Formula, Symmetry, Method, Volume [Å³ per atom], experiment
AgCu₄, No. 59, r2SCAN, 12.7, -
Au12In3Sn, Pmm2, r2SCAN, 18.6, -
CrNb₂Se₄Te₂, No. 1, r2SCAN+rVV10, 23.6, -
CsRb2TeF, P4/mmm, r2SCAN+rVV10, 34.9, -
MgPdScZr, No. 99, r2SCAN, 19.9, -
Y3Sc4Se8, C2/m, r2SCAN, 23.3, -
Ti2PdPtCu2Al2, P-4m2, r2SCAN, 14.3, -
CGa₆Hf₁₀, No. 162, r2SCAN, 18.4, -
F₁₂Na₆Pd, No. 2, r2SCAN, 13.4, -
Ag7Au2, P-31m, r2SCAN, 17.3, -
AuGaIn, No. 216, r2SCAN, 21.5, -
Ca₂NiP₂Pt, No. 26, r2SCAN, 18.7, -
KLiS₂Zn, No. 119, r2SCAN, 20.5, -
Ag₄CaGa₂Mg, No. 166, r2SCAN, 18.9, -
MgAu2Al3, Pmc21, r2SCAN, 17.4, -
ZrZnIn, Amm2, r2SCAN, 19.7, -
AgBr₄HgIn, No. 12, r2SCAN+rVV10, 30.9, -
Cl₅NaSnTl₂, No. 36, r2SCAN+rVV10, 28.7, -
Cs3NbF8, P63mc, r2SCAN, 20.1, -
SrPt5Ge2, Immm, r2SCAN, 17.7, -
BaFeSn₃, No. 107, r2SCAN, 27.1, -
Co₂CuGeSn, No. 51, r2SCAN, 13.9, -
KVOBr4, C2, r2SCAN+rVV10, 25.9, -
C4H6ClLiN2, Pca21, r2SCAN+rVV10, 12.2, "volume 13.21 Å³/atom (170 K, diffraction)"